Within DFT (PBEsol), Fe$_{5}$Ge in P-3m1, trigonal (-0.5% biaxial strain parallel to (11-20)) is found to have a magnetic moment of 1.64 μB/atom.

Within MACE-MPA-0 (machine-learned potential), Nb$_{3}$VO$_{6}$ in P6$_{3}$22, hexagonal is found to have a shear modulus (Hill average) of 89.98 GPa, a Young's modulus (Hill average) of 224.5 GPa, an elastic constant C11 of 378.6 GPa, an elastic constant C12 of 156.2 GPa, an elastic constant C13 of 36.20 GPa and an elastic constant C33 of 215.6 GPa.

InAl$_{4}$N$_{5}$ in Imm2, orthorhombic was studied in HSE06 hybrid DFT, where its calculated band gap equals 3.42 eV. As measured, Al0.8In0.2N (alloy, P63mc) has a band gap of 4.24 eV (film, along c, 300 K, spectroscopic ellipsometry).

Rh$_{8}$Al$_{5}$Ga$_{3}$ in P1, triclinic (P1 ordering, 50% unlike pairs) was studied in r2SCAN meta-GGA, where its energy relative to the P1 order with 58% unlike pairs equals -0.739 meV/atom.

Within r2SCAN+rVV10, Pb2GeCl6 in R-3m is found to have a volume of 28.8 Å³/atom.

BeZnSeTe in Pmm2, orthorhombic was studied in r2SCAN meta-GGA, where its calculated band gap equals 1.93 eV.

Within DFT-LDA, Mg$_{4}$AuCu$_{2}$Ga in R-3m, rhombohedral is found to have a density of states within about 0.2 eV of the Fermi level of 0.279 states/eV per atom.

C9H5N in P-1 (+1.5% biaxial strain in the (001) plane, other dimensions held) was studied in PET-OMAD-S+D3(BJ) (machine-learned potential), where its energy relative to the unstrained cell equals 0.226 meV/atom and its mean in-plane stress, positive in tension equals 0.200 GPa.